* HfGa2 [P6/mmm]: LDA (remark: doubtful: it relaxed to a cell whose proportions differ from the given one's by over 8%) volume 16 Å^3/atom [measured: HfGa2 (I41/amd): volume = 17.36 Å³/atom (diffraction)]
* Cs2YAgF6 [Fm-3m], biaxially strained by +4.5% in the (110) plane: GGA-PBE (remark: without LO-TO splitting) top zone-centre optical mode 447 cm^-1
* ordered Ge1.5Si1.5N4 [Pm], -1.5% strain applied along the [010] axis: LDA (remark: doubtful) direction-averaged hole mass mh (harmonic mean) 8.486 mₑ
* Mn3Fe3Sn2 [P4mm]: GGA-PBE average DOS within approximately ±0.2 eV of the Fermi level 0.691 states/eV per atom, electron spin polarization in an energy window around EF -5.50 %, largest local spin magnetic moment μ_spin 2.443 μB
* Pd2Si [Fm-3m]: GGA-PBEsol ΔHf -0.7 eV/atom [measured: Pd2Si (P-62m): formation enthalpy = -0.828 eV/atom (298 K)]
* rutile HfO2, biaxially strained by +1.6% in the (001) plane: CHGNet 0.3.0 (machine-learned potential) volume 13 Å^3/atom [measured: unstrained HfO2 (P21/c): volume = 11.53 Å³/atom (diffraction)]
* Lu2Se3 [R-3c]: GGA-PBEsol volume 26 Å^3/atom
* Zn6Se5Te [P3m1]: revPBE calculated Eg (direct) 0.646 eV
* CdPtF6 [R-3m]: GGA-PBEsol (remark: doubtful) volume 16 Å^3/atom [measured: CdPtF6 (R-3): volume = 13.82 Å³/atom (diffraction)]
* InP, strained +3.6% in shear between [110] and [001]: GFN1-xTB (tight binding) E(ε) − E(0) 3.625 meV atom⁻¹, shear stress component 1.213 GPa
* Fe [Fm-3m]: GGA-PBEsol (remark: doubtful) average DOS within approximately ±0.2 eV of the Fermi level 1.621 states/eV per atom, mean Fermi velocity ⟨vF⟩ 3.771 10⁵ m/s, isotropic shear modulus μ (Hill approximation) 185.9 GPa, Young's modulus (Voigt–Reuss–Hill average) 467.5 GPa, C11 469.0 GPa, C12 246.4 GPa [measured: Fe (Im-3m): shear modulus = 80 GPa (99.9+% purity); Fe (bcc, Im-3m): Young's modulus = 200 GPa (average)]
* LiInPI [R3m], same cell size and shape as LiInPBr: PBE+D3(BJ) ⟨dNN⟩ 2.665 angstrom, mean distance d_avg of the 3 nearest atoms from the I site 2.832 angstrom